First-principles data

Crystal & Space group & Case & Method & Remark & Result & expt. \\
\hline
In$_{2}$Al$_{2}$As$_{3}$P & #42 & - & r²SCAN+rVV10 & - & calculated largest E$_{g}$ near the Fermi energy 1.377 eV; calculated occupied-unoccupied gap 1.377 eV & - \\
4H-zinc monosulfide & #186 & Al substituting for Zn (site 2 of 2), 25% Al doping & LAK & - & calculated largest E$_{g}$ near the Fermi energy 2.663 eV; calculated occupied-unoccupied gap 0.000 eV & undoped ZnS (4H, P63mc): band gap = 3.85 eV \\
GaAl4P5 & Cm & neutral P-on-Al antisite (site 2 of 4), 30-atom cell & PBE & - & calculated largest E$_{g}$ near the Fermi energy 0.748 eV; calculated occupied-unoccupied gap 0.053 eV & - \\
rutile manganous fluoride & - & Fe substituting for Mn, 1 of 8 replaced & HSE06 & doubtful & calculated largest E$_{g}$ near the Fermi energy 3.594 eV & undoped MnF2 (rutile, P42/mnm): band gap = 9.0 eV \\
Lu$_{4}$S$_{5}$O & #5 & - & mBJ & - & calculated largest E$_{g}$ near the Fermi energy 3.576 eV; calculated occupied-unoccupied gap 3.576 eV & - \\
Sn$_{2}$GeSiO$_{8}$ & #65 & - & PBEsol & - & calculated largest E$_{g}$ near the Fermi energy 1.397 eV; calculated occupied-unoccupied gap 1.397 eV & - \\
WMoSe$_{4}$ & #51 & neutral Se-site vacancy (next to 1 Mo and 2 W), 24-atom supercell & r²SCAN0 & - & calculated largest E$_{g}$ near the Fermi energy 1.777 eV; calculated occupied-unoccupied gap 1.777 eV & Mo0.5W0.5Se2 (monolayer, P63/mmc): optical gap = 1.57 eV (monolayer, 300 K, photoluminescence) \\
ZrS2 & P-3m1 & neutral S-on-Zr antisite, under -4.5% of biaxial strain in the (0001) plane, 27-atom cell & PBE+D3(BJ) & - & calculated largest E$_{g}$ near the Fermi energy 0.496 eV; calculated occupied-unoccupied gap 0.496 eV & undoped ZrS2 (P-3m1): band gap = 1.82 eV \\
ScBi$_{2}$FeO$_{6}$ & #146 & - & vdW-DF-C09 & - & calculated largest E$_{g}$ near the Fermi energy 0.947 eV; calculated occupied-unoccupied gap 0.947 eV & - \\
LiCl (lithium chloride) & #71 & neutral native Cl interstitial, biaxial ε$_{∥}$ = +1.5% on (110), 54 atoms/cell & PBE & - & calculated largest E$_{g}$ near the Fermi energy 3.933 eV; calculated occupied-unoccupied gap 0.000 eV & undoped LiCl (NaCl structure, Fm-3m): band gap = 9.5 eV (approximate value) \\
KTaO3 & Pm-3m & neutral O vacancy, 40-atom cell & r²SCAN0 & doubtful: the moment doesn't fit the electron count, so bands are partly filled on this k-mesh & calculated largest E$_{g}$ near the Fermi energy 3.268 eV; calculated occupied-unoccupied gap 0.000 eV; total magnetic moment per cell 1 Bohr magnetons; maximum atom-resolved spin moment 0.067 Bohr magnetons & undoped KTaO3 (cubic perovskite, Pm-3m): band gap = 3.57 eV (electroreflectance) \\
Zn$_{3}$Si$_{2}$GeN$_{6}$ & #157 & - & PBE & - & calculated largest E$_{g}$ near the Fermi energy 0.299 eV; calculated occupied-unoccupied gap 0.000 eV & - \\
cristobalite-type boron arsenate & - & P substituting for As, 1 of 5 replaced & PBE0@PBE & - & calculated largest E$_{g}$ near the Fermi energy 7.493 eV; calculated occupied-unoccupied gap 7.493 eV & - \\
Ge$_{3}$Si & #166 & neutral Ge antisite on the Si site, 32-atom supercell & r²SCAN & - & calculated largest E$_{g}$ near the Fermi energy 0.464 eV; calculated occupied-unoccupied gap 0.464 eV & - \\
PtGeO3 & Cc & Ga substituting for Ge, 16.7% Ga & MS2 & - & calculated largest E$_{g}$ near the Fermi energy 0.691 eV; calculated occupied-unoccupied gap 0.000 eV & - \\
gamma-trigermanium tetranitride & #227 & - & HSE06 & - & calculated largest E$_{g}$ near the Fermi energy 3.429 eV; calculated occupied-unoccupied gap 3.429 eV & - \\
Ga2PAs & P3m1 & Cd substituting for Ga (site 1 of 6), 1 in 18 & PBEsol & - & calculated largest E$_{g}$ near the Fermi energy 0.412 eV; calculated occupied-unoccupied gap 0.000 eV & undoped GaP0.5As0.5 (alloy, F-43m): band gap = 2.05 eV \\
W3MoSSe7 & P3m1 & - & HSE06@PBE & - & calculated largest E$_{g}$ near the Fermi energy 1.308 eV; calculated occupied-unoccupied gap 1.308 eV & - \\
LiTiPO$_{5}$ & #62 & - & HSE06 & - & calculated largest E$_{g}$ near the Fermi energy 5.149 eV; calculated occupied-unoccupied gap 5.149 eV & - \\
γ-H$_{2}$CdO$_{2}$ & - & Mg substituting for Cd, 1 of 6 replaced & HSE06@PBE & - & calculated largest E$_{g}$ near the Fermi energy 3.556 eV; calculated occupied-unoccupied gap 3.556 eV & H2CdO2 (P-3m1): band gap = 4.45 eV (nanostructure, 40 nm, optical absorption) \\
Mo2SeTe3 & P3m1 & - & HSE06 & - & calculated largest E$_{g}$ near the Fermi energy 1.035 eV; calculated occupied-unoccupied gap 1.035 eV & - \\
rock-salt magnesium monoxide & - & neutral Li in an interstitial position, 54-atom supercell & r²SCAN & - & calculated largest E$_{g}$ near the Fermi energy 5.365 eV; calculated occupied-unoccupied gap 0.000 eV & undoped MgO (magnesia, Fm-3m): band gap = 7.8 eV \\
Al2SeS & - & neutral S vacancy in a sheet, 36-atom cell & HSE06 & - & calculated largest E$_{g}$ near the Fermi energy 1.891 eV; calculated occupied-unoccupied gap 1.891 eV & - \\
RbKTiCl$_{6}$ & #216 & neutral native Rb interstitial, 36-atom supercell & HSE06 & - & calculated largest E$_{g}$ near the Fermi energy 2.475 eV; calculated occupied-unoccupied gap 0.294 eV; total magnetic moment per cell 1 Bohr magnetons; maximum atom-resolved spin moment 0.480 Bohr magnetons & - \\
Pb$_{2}$HfTiO$_{6}$ & #25 & F substituting for O (next to 1 Hf), 8.33% F doping & vdW-DF-cx & - & calculated largest E$_{g}$ near the Fermi energy 2.638 eV; calculated occupied-unoccupied gap 0.000 eV & - \\
CrFeO$_{3}$ & #148 & neutral Fe antisite on the Cr site, 40-atom supercell & r²SCAN & - & calculated largest E$_{g}$ near the Fermi energy 0.879 eV; calculated occupied-unoccupied gap 0.879 eV & undoped CrFeO3 (alloy, R-3c): band gap = 1.67 eV (diffuse reflectance at room temperature) \\
SnGeSSe3 & - & sheet & LAK & - & calculated largest E$_{g}$ near the Fermi energy 0.778 eV; calculated occupied-unoccupied gap 0.778 eV & - \\
BeCdSeS & #25 & - & PBE0@PBE & - & calculated largest E$_{g}$ near the Fermi energy 3.207 eV; calculated occupied-unoccupied gap 3.207 eV & - \\
Li$_{4}$SiO$_{4}$ (tetralithium silicate) & #2 & - & PBE & - & calculated largest E$_{g}$ near the Fermi energy 4.875 eV; calculated occupied-unoccupied gap 4.875 eV & - \\
InGa$_{3}$Al$_{2}$N$_{6}$ & #146 & - & r²SCAN & - & calculated largest E$_{g}$ near the Fermi energy 2.469 eV; calculated occupied-unoccupied gap 2.469 eV & - \\
Y$_{2}$ScAlO$_{6}$ & #187 & - & LDA & - & calculated largest E$_{g}$ near the Fermi energy 3.045 eV; calculated occupied-unoccupied gap 3.045 eV & - \\
cubic perovskite CsCdF3 & Pm-3m & - & LDA & - & calculated largest E$_{g}$ near the Fermi energy 3.267 eV; calculated occupied-unoccupied gap 3.267 eV & - \\